Calculated properties

ordered Zn0.5Cd0.5SnO3 in R3, No. 146, under 10 GPa
functional: PBE0@PBE
calculated smallest direct gap: 4.035 eV

Co5PdNi in Cm, No. 8, (001) in-plane biaxial strain of +2%, no out-of-plane cell relaxation
functional: GGA-PBE
density of states within about 0.2 eV of the Fermi level: 1.189 states/eV per atom
spin polarisation near the Fermi level: -74.23 %
largest spin moment on one atom: 1.819 μB
mean in-plane stress, positive in tension: 8.040 GPa

TiRu2IrO8 in P2/m, No. 10, uniaxial [100] strain of -0.8%
functional: GGA-PBE
density of states within about 0.4 eV of the Fermi level: 0.592 states/eV per atom
energy relative to the unstrained cell: 0.259 meV/atom
uniaxial stress, positive in tension: -0.920 GPa

clinoenstatite (MgSiO3), +0.8% biaxial strain parallel to (010)
functional: SevenNet-l3i5 (machine-learned potential)
volume: 10.9 Å³/atom
lab value: unstrained MgSiO3 (P21/c): volume 10.61 Å³/atom (diffraction)

Pb2CGe in R3m
functional: GGA-PBE
volume: 26.5 Å³/atom

ordered Na1.5Li0.5ZnS2 in Imm2, No. 44, under 5 GPa
functional: GLLB-SC
mean electron mass: 0.32 m_e

LaAu in Cmcm, No. 63
functional: GGA-PBEsol
lattice constant a: 3.941 Å
lattice constant b: 11.36 Å
lattice constant c: 4.749 Å
density: 10.49 g/cm³
mean distance to the nearest neighbour: 3.104 Å
shortest distance from Au to its first shell of neighbours: 3.069 Å
lab value: a = 3.95, b = 11.2, c = 4.78 Å (on the paper's own axes)

Co2MoVP4 in P-6m2, +1.5% uniaxial strain along [0001]
functional: MACE-MPA-0 (machine-learned potential)
energy relative to the unstrained cell: 2.315 meV/atom
uniaxial stress, positive in tension: 3.899 GPa

Ba2HfNbO6 in P4/mmm, No. 123
functional: GGA-PBEsol
volume: 14.0 Å³/atom

ordered ZnS0.25Se0.25Te0.5 in P-42m, No. 111
functional: GLLB-SC
mean electron mass: 0.13 m_e

Sc2YN3 in I4/mmm, No. 139
functional: r²SCAN
volume: 12.6 Å³/atom

Mo2VReS8 in P-6m2, No. 187, +1% biaxial strain parallel to (0001)
functional: PBE+D3(BJ)
lattice constant a: 3.183 Å
lattice constant c: 23.60 Å
density: 5.497 g/cm³
mean distance to the nearest neighbour: 2.388 Å
shortest distance from S to its first shell of neighbours: 2.352 Å
longest distance from S to its first shell of neighbours: 2.410 Å